compound  space group  case  theory  remark  result  experimental value
orthorhombic niobium molybdenum silicide (Nb₂MoSi₆)  C222  (001) surface, t_film = 19.6 Å  GGA-PBEsol  -  workfunction 3.96 eV  -
monoclinic palladium bismuth selenide (Pd₃Bi₂Se₂)  C2/m  -  PW91  -  N(E) within ~0.4 eV of EF 0.344 states/eV per atom  -
monoclinic niobium vanadium oxide (NbVO₅)  Cm  (010) surface, t_film = 7.4 Å  PET-OMat-S+D3(BJ) (machine-learned potential)  -  surface energy 0.60 J/m2  -
monoclinic CGeSi₂  Cm  -  PBE+D3(BJ)  -  N(E) within ~0.4 eV of EF 0.125 states/eV per atom  -
hexagonal tantalum digermanide  P6₂22  (0001) surface, t_film = 9.1 Å  GGA-PBE  -  surface energy 1.76 J/m2  -
hexagonal chromium diselenide  P6₃/mmc  neutral interstitial B atom (Bᵢ), biaxially strained by +1% in the (0001) plane, cell of 24 atoms  HSE06 hybrid DFT  doubtful  net spin magnetisation per cell 1 Bohr magnetons  -
tetragonal intermetallic CuBi₂  I4/mcm  (101) surface, t_film = 4.4 Å  DFT-LDA  -  calculated band gap 0.00 eV  -
InGa5As2P4  P1  -  PET-OMAD-S (machine-learned potential)  -  compression modulus 70 GPa  -
fluorite-type CoSi2  Fm-3m  (111) surface, 9.3 Å film  GGA-PBEsol  -  N(E) within ~0.2 eV of EF 0.716 states/eV per atom  -
trigonal yttrium oxyselenide  P3̄m1  (112̄0) surface, t_film = 7.7 Å  GGA-PBE  -  conduction band minimum below the vacuum level 2.27 eV  -
orthorhombic hafnium platinum germanide (HfPtGe₂)  Pmn2₁  (100) surface, t_film = 3.8 Å  AM05  -  E_vac − E_VBM 3.98 eV  -
copper monoxide  -  slab model of the (101) surface, thickness: approx. 10 Å  GGA-PBEsol  -  workfunction 5.15 eV  -
tetragonal GePt₂SiTi₂  P4̄m2  -  MACE-MPA-0 (machine-learned potential)  -  mixing energy relative to TiPtGe and TiPtSi in the F4̄3m structure -1.772 meV/atom  -
orthorhombic S₃SeSn₂  Imm2  neutral vacancy on the Sn sublattice (VSn) (next to 5 S and 1 Se), 24-atom host supercell, chemical potentials taken from the elemental phases  r²SCAN+D3(BJ)  doubtful: it includes the strain energy of another functional's geometry  formation energy E_f 3.67 eV  -
orthorhombic intermetallic Ga₂Al₃  Immm  (010) surface, t_film = 10.3 Å  DFT-LDA  -  calculated band gap 0.00 eV  -
orthorhombic germanium(II) sulfide  -  two-dimensional (2D) nanosheet, N = 2 layers  PBE0@PBE  -  calculated band gap 2.79 eV  GeS (Pnma): band gap 1.6 eV (nanostructure, 60 layers, absorption edge)